{"formula": "BiLuO6Ra2", "sg": "Fm-3m", "xc": "DFT-r2SCAN", "calculated E_gap [eV]": 2.07}
{"formula": "BrHK2", "sg": "Pnma", "xc": "r2SCAN+rVV10", "conduction-band effective mass along a [mₑ]": 0.61, "electron effective mass along the b axis [mₑ]": 0.62, "electron effective mass me* along the c direction [mₑ]": 0.81}
{"formula": "AuCa2Ga4Pt3", "sg": "P-4m2", "xc": "DFT-r2SCAN", "calculated band gap with SOC [eV]": 0.00}
{"formula": "AlAu2SrZn", "sg": "I-4m2", "xc": "DFT-r2SCAN", "partial DOS of Sr 4d states at EF per eV and Sr atom": 0.63, "partial DOS of Au 5d states at EF per eV and Au atom": 0.085, "partial DOS of Zn 3d states at EF per eV and Zn atom": 0.007, "partial DOS of Al 3p states at EF per eV and Al atom": 0.75}
{"formula": "SrZn6Si2", "sg": "P4/mmm", "xc": "DFT-r2SCAN", "nearest-neighbour bond length d(Zn–Si) [Å]": 2.51, "Zn–Zn nearest-neighbor distance [Å]": 2.71, "nearest-neighbour bond length d(Sr–Si) [Å]": 3.18}
{"formula": "CmRuCu", "sg": "Imma", "xc": "DFT-r2SCAN", "total moment μ_tot [μB per formula unit]": 0.00}
{"formula": "InAlO3", "sg": "P63/mmc", "xc": "DFT-r2SCAN", "electron effective mass mn* (density of states) [mₑ]": 0.30, "effective density of states in the conduction band at 300 K [cm^-3]": 4e+18, "ΔE to next CB [eV]": 1.45, "effective mass of holes [mₑ]": 2.0, "mdh* [mₑ]": 6.2, "Nv at 300 K [cm^-3]": 3.9e+20}
{"formula": "TaRh4Zn3", "sg": "P4/mmm", "xc": "DFT-r2SCAN", "single-crystal elastic constant C11 [GPa]": 350, "single-crystal elastic constant C12 [GPa]": 118, "single-crystal elastic constant C13 [GPa]": 175, "single-crystal elastic constant C33 [GPa]": 296, "single-crystal elastic constant C44 [GPa]": 110, "single-crystal elastic constant C66 [GPa]": 73.5}
{"formula": "NiPt3", "sg": "C2/m", "xc": "DFT-r2SCAN", "unscreened plasma frequency [eV]": 6.06, "square root of the mean-square Fermi velocity [×10⁵ m/s]": 4.86, "ρ·λ [×10⁻¹⁶ Ω m²]": 7.62, "lowest plasma frequency ωp [eV]": 4.39, "ħω_p (max) [eV]": 7.43, "product of bulk resistivity and mean free path (ρ0λ) along the optimal axis [×10⁻¹⁶ Ω m²]": 5.20}
{"formula": "Ag3CaMg9", "sg": "C2/m", "xc": "DFT-r2SCAN", "partial DOS of Ca 3d states at EF per eV and Ca atom": 1.13, "partial DOS of Ag 4d states at EF per eV and Ag atom": 0.036}
{"formula": "AlVW2", "sg": "P42/mmc", "xc": "DFT-r2SCAN", "unscreened Drude plasma energy [eV]": 2.47, "unscreened plasma energy (minimum over polarisation directions) [eV]": 2.22, "lowest volume plasmon energy Ep [eV]": 21.63, "solar absorptance αs (opaque) [%]": 39, "VLT (10 nm film) [%]": 15, "width of the hyperbolic region [eV]": 0.00}
{"formula": "Al4MnRh3", "sg": "Pmmm", "xc": "DFT-r2SCAN", "magnetic moment [μ_B/atom]": 0.00}
{"formula": "O8PtRbS2", "sg": "P-1", "xc": "DFT-r2SCAN", "volume per atom [A^3/atom]": 14.8}
{"formula": "Cu4KS3", "sg": "P4/mmm", "xc": "DFT-r2SCAN", "remark": "metallic, and in good metals electrons carry most of the heat", "electronic thermal conductivity from the Wiedemann–Franz law at 300 K [W/(m K)]": 9.4, "Pugh ratio (K/G)": 2.46, "speed of sound (longitudinal) [km/s]": 4.16, "transverse wave speed cT [km/s]": 2.14, "average sound velocity [km/s]": 2.39, "Debye temperature TD [K]": 276, "κL,min [W/(m K)]": 0.70, "observed": "mean speed of sound = 2.208 km/s (polycrystal, ultrasonic measurement)"}
{"formula": "BaY2Te4", "sg": "Pnma", "xc": "r2SCAN+rVV10", "rate of change of the band gap with pressure [meV/GPa]": -70.7, "calculated band gap volume deformation potential [eV]": 3.11, "calculated direct band gap deformation potential ∂Eg,dir/∂ln V [eV]": 3.11, "B [GPa]": 44.0}
{"formula": "PdPt12Zn3", "sg": "P4/mmm", "xc": "DFT-r2SCAN", "unscreened Drude plasma energy [eV]": 4.90, "unscreened plasma energy (minimum over polarisation directions) [eV]": 4.68, "plasmonic quality factor −ε1/ε2 at 633 nm": 0.74, "solar absorptance αs (opaque) [%]": 27, "VLT (10 nm film) [%]": 21, "width of the hyperbolic region [eV]": 0.00}